First-principles data

Sr$_2$Zn$_2$In in C2/c, monoclinic by r2SCAN meta-GGA => shear modulus of elasticity 22.9 GPa, elastic modulus 56.8 GPa, Poisson coefficient 0.24, theoretical density 5.07 g/cc, bulk modulus 36.3 GPa, A^U 0.12
SrTeO$_4$ in Pbcn, orthorhombic by r2SCAN meta-GGA => shear modulus of elasticity 27.0 GPa, elastic modulus 73.2 GPa, Poisson coefficient 0.35, theoretical density 5.01 g/cc, bulk modulus 81.7 GPa, A^U 4.6
Ni$_4$Rh$_3$B$_4$ in Immm, orthorhombic by r2SCAN meta-GGA => shear modulus of elasticity 67.5 GPa, elastic modulus 187 GPa, Poisson coefficient 0.39, theoretical density 9.24 g/cc, bulk modulus 280 GPa, A^U 1.4
Zr$_2$Ru$_5$InB$_2$ in P4/mbm, tetragonal by r2SCAN meta-GGA => shear modulus of elasticity 108 GPa, elastic modulus 280 GPa, Poisson coefficient 0.30, theoretical density 9.80 g/cc, bulk modulus 232 GPa, A^U 0.16
Fe$_3$Co$_2$Pt$_4$ in C2/m, monoclinic by r2SCAN meta-GGA => shear modulus of elasticity 79.1 GPa, elastic modulus 211 GPa, Poisson coefficient 0.34, theoretical density 14.6 g/cc, bulk modulus 215 GPa, A^U 1.5
V$_5$Te$_4$ in C2/m, monoclinic by r2SCAN meta-GGA => shear modulus of elasticity 37.4 GPa, elastic modulus 90.5 GPa, Poisson coefficient 0.21, theoretical density 6.42 g/cc, bulk modulus 50.5 GPa, A^U 0.60
HfTeSe in C2/m by r2SCAN+rVV10 => shear modulus of elasticity 21.0 GPa, elastic modulus 51.3 GPa, Poisson coefficient 0.22, theoretical density 7.53 g/cc, bulk modulus 25.9 GPa, A^U 3.0
La$_2$Pt$_4$ZnSi$_3$ in P-4m2, tetragonal by r2SCAN meta-GGA => shear modulus of elasticity 38.9 GPa, elastic modulus 107 GPa, Poisson coefficient 0.38, theoretical density 10.8 g/cc, bulk modulus 147 GPa, A^U 3.1
In$_2$Se$_3$ in P-3m1, trigonal by r2SCAN+rVV10 => shear modulus of elasticity 18.3 GPa, elastic modulus 46.8 GPa, Poisson coefficient 0.28, theoretical density 5.99 g/cc, bulk modulus 30.0 GPa, A^U 3.0 [expt.: In2Se3 (beta' (monoclinic, layered), C2/m): bulk modulus = 41.7 GPa (powder, synchrotron XRD in diamond anvil cell); In2Se3 (hexagonal): density = 5.8 g/cm³ (298 K)]
C$_{24}$H$_{26}$N$_4$O$_6$S$_2$ in P-1, triclinic by r2SCAN+rVV10 => shear modulus of elasticity 4.8 GPa, elastic modulus 12.9 GPa, Poisson coefficient 0.34, theoretical density 1.54 g/cc, bulk modulus 12.7 GPa, A^U 13
FeIn$_2$Te$_3$Se in P1, triclinic by r2SCAN+rVV10 => shear modulus of elasticity 15.5 GPa, elastic modulus 39.7 GPa, Poisson coefficient 0.28, theoretical density 5.57 g/cc, bulk modulus 30.0 GPa, A^U 1.3
HgZn$_3$S$_4$ in P-43m, cubic by r2SCAN meta-GGA => shear modulus of elasticity 27.9 GPa, elastic modulus 74.2 GPa, Poisson coefficient 0.33, theoretical density 5.18 g/cc, bulk modulus 73.0 GPa, A^U 0.84
YCo$_2$Al$_2$B in P4/mmm, tetragonal by r2SCAN meta-GGA => shear modulus of elasticity 95.7 GPa, elastic modulus 233 GPa, Poisson coefficient 0.22, theoretical density 5.33 g/cc, bulk modulus 136 GPa, A^U 0.16
Ti4SiC2S in P-6m2 by r2SCAN meta-GGA => shear modulus of elasticity 135 GPa, elastic modulus 324 GPa, Poisson coefficient 0.20, theoretical density 4.51 g/cc, bulk modulus 179 GPa, A^U 0.08
HfZr4Ru5 in P4/mmm by r2SCAN meta-GGA => shear modulus of elasticity 92.3 GPa, elastic modulus 239 GPa, Poisson coefficient 0.30, theoretical density 10.1 g/cc, bulk modulus 196 GPa, A^U 0.43
La2MnNi4Ge3 in P-4m2 by r2SCAN meta-GGA => shear modulus of elasticity 42.6 GPa, elastic modulus 114 GPa, Poisson coefficient 0.34, theoretical density 7.63 g/cc, bulk modulus 115 GPa, A^U 0.56